Computed values

According to PET-OMat-S (machine-learned potential), SnGe2SeTe2 [Cm] has a bulk modulus B$_0$ of 29 GPa.
At the DFT-PBEsol level, S-site P (P$_\text{S}$) (site 1 of 2) in orthorhombic ordered Hg$_{0.5}$Zn$_{0.5}$S [Pna2$_1$] (1/16 substitution) shows a substitution energy E$_{sub}$ of 1.9 eV.
According to r²SCAN+D3(BJ), the (100) facet of tetragonal TiWCu [P4/nmm] (slab thickness = 4.7 Å) has a calculated E$_g$ of 0.0 eV.
At the DFT-r2SCAN level, Au2SeSO8 [No. 81] shows an enthalpy of mixing ΔH$_{mix}$ from the I-4 end members AuSO$_4$ and AuSeO$_4$ of 3.273 meV/atom.
According to HSEsol, monoclinic Sb$_3$AsS$_6$ [P2$_1$/m] has a calculated E$_g$ of 0.7 eV.
At the DFT-HSE06 level, HfZr3SiC2 [Cmcm] shows a formation energy per atom of -0.9 eV atom⁻¹.
According to r²SCAN+D3(BJ)-ATM, Ga substituting for In in Pt8In2P [Cmmm] (1 in 6) has a N(E) within ~0.4 eV of E$_F$ of 0.433 states/eV per atom.
According to DFT-r2SCAN, Si substituting for P (site 1 of 4) in Ga5AlP6 [Pmm2] (1 in 12) has an a of 3.873 Å, a cell parameter along the b axis of 11.66 Å, a c of 5.448 Å, a doped-site bond distance d$_{avg}$, averaged over the 4 nearest neighbours of 2.397 Å and an atomic volume change ΔΩ/Ω$_0$ of 0.944 %.
According to DFT-r2SCAN, Ge-site Mo (Mo$_\text{Ge}$) in L21 FeCo$_2$Ge (1/8 substitution) has an a of 5.733 Å, a doped-site bond distance d$_{avg}$, averaged over the 8 nearest neighbours of 2.494 Å and an atomic volume change ΔΩ/Ω$_0$ of 1.573 %.
At the rev-vdW-DF2 level, tetragonal ScZrRh$_2$ [P4/mmm] shows a N(E) within ~0.4 eV of E$_F$ of 0.760 states/eV per atom.
At the DFT-HSE06 level, tetragonal ordered In$_{0.2}$Al$_{0.8}$P$_{0.4}$As$_{0.6}$ [I-4m2] shows a calculated widest band gap in the vicinity of the Fermi level of 1.975 eV and a calculated electronic gap between occupied and empty levels of 1.975 eV.
At the LDA (VWN) level, TiVRh2 [P4/mmm] shows a calculated E$_g$ of 0.0 eV.
According to DFT-PBEsol, Se-site Te (Te$_\text{Se}$) (site 1 of 3) in monoclinic MgZr$_4$Se$_8$ [C2/m] (1/16 substitution) has a N(E) within ~0.4 eV of E$_F$ of 0.376 states/eV per atom.
At the mTASK level, Mg-site vanadium in chalcopyrite magnesium silicon arsenide (1/10 substitution) shows a total spin moment per cell of 3 μB and a largest single-site spin moment (m$_{max}$) of 2.776 μB.
According to MACE-MPA-0 (machine-learned potential), orthorhombic ordered Ga$_{0.8}$Al$_{0.2}$As [Imm2] has a bulk modulus B$_0$ of 68 GPa.
At the DFT-HSE06 level, Bi substituting for Te in Ga2Se2Te [I41md] (1 in 6) shows a calculated widest band gap in the vicinity of the Fermi level of 1.308 eV, a calculated electronic gap between occupied and empty levels of 1.308 eV, a total spin moment per cell of 1 μB and a largest single-site spin moment (m$_{max}$) of 0.364 μB.
At the DFT-r2SCAN level, the (11-20) surface of RuCo3 [P-6m2] (3.8 Å film) (remark: doubtful: it includes the strain energy of another functional's geometry) shows a specific surface energy of 2.6 J m-2.
At the BEEF-vdW level, C-site B (B$_\text{C}$) (site 7 of 8) in monoclinic W$_3$Si$_5$C$_8$ [Pm] (1/16 substitution) shows a N(E) within ~0.4 eV of E$_F$ of 0.389 states/eV per atom.
At the MACE-MPA-0 (machine-learned potential) level, Ta substituting for Sc (next to 8 Co) in Sc4RuCo3 [P4/mmm] (1 in 16) shows a substitution energy E$_{sub}$ of 0.1 eV.
According to r²SCAN+rVV10, Li substituting for Au in Mn2AuC [R-3m] (25% Li) has a N(E) within ~0.4 eV of E$_F$ of 0.387 states/eV per atom, a spin polarization near the Fermi level of -47.87 %, a total spin moment per cell of 22.36 μB and a largest single-site spin moment (m$_{max}$) of 2.913 μB.
At the r²SCAN+SOC level, a neutral Hf vacancy in ScHfPt4In2 [P-6m2] (32-atom cell, from the pure elements) (remark: doubtful: it includes the strain energy of another functional's geometry) shows an energy of formation of 4.0 eV.
According to HISS+SOC, TlCO2H (001) [No. 52] (film 5.8 angstroms in thickness) has an E$_{vac}$ − E$_{VBM}$ of 7.6 eV.
According to DFT-r2SCAN, Zr-site Sc (Sc$_\text{Zr}$) in tetragonal Zr$_2$Ag$_3$ [I4/mmm] (1/10 substitution) has a substitution energy E$_{sub}$ of -0.2 eV.
According to DFT-HSE06, Bi substituting for Ge in a sheet of AlGeTe3 (1 in 4) has a N(E) within ~0.4 eV of E$_F$ of 0.332 states/eV per atom.
At the r²SCAN+rVV10 level, Cu2As2ClF9 [P1] (middle pair) (remark: not the ground state) shows a total spin moment per cell of 4 μB and a largest single-site spin moment (m$_{max}$) of 0.787 μB.
According to DFT (LDA), the (110) facet of cubic GaAlGe [F-43m] (slab thickness = 11.0 Å) (remark: doubtful: it includes the strain energy of another functional's geometry) has a specific surface energy of 0.8 J m-2.
According to BEEF-vdW, the (111) facet of antifluorite magnesium methanide (slab thickness = 12.5 Å) has an E$_{vac}$ − E$_{VBM}$ of 3.2 eV.
According to DFT-r2SCAN, Cd2SnGeAs4 [P-42m] has a cell volume per atom of 27 Å³ per atom.
At the PET-MAD-S 1.6+D3(BJ) (machine-learned potential) level, Ga-site Sn (Sn$_\text{Ga}$) (next to 3 As and 1 P) in tetragonal ordered GaP$_{0.125}$As$_{0.875}$ [I-42m] (1/16 substitution) shows a substitution energy E$_{sub}$ of 0.9 eV.
According to DFT-HSE06, a neutral Ta vacancy (V$_\text{Ta}$) in tetragonal Ti$_2$TaSn [P4$_2$/mmc] (periodic cell with 32 atoms) has a N(E) within ~0.4 eV of E$_F$ of 0.988 states/eV per atom.
According to SevenNet-l3i5 (machine-learned potential), Ni-site Co (Co$_\text{Ni}$) (4-fold site) in orthorhombic Y$_2$RhNi$_3$Ga$_4$ [C222] (1/9 substitution) has a substitution energy E$_{sub}$ of 0.3 eV.
At the HSE03 level, hexagonal dilithium peroxide shows a calculated widest band gap in the vicinity of the Fermi level of 4.382 eV and a calculated electronic gap between occupied and empty levels of 4.382 eV. Experiment gives it an optical gap of 3.0 eV (powder, 295 K, UV/Vis diffuse reflectance).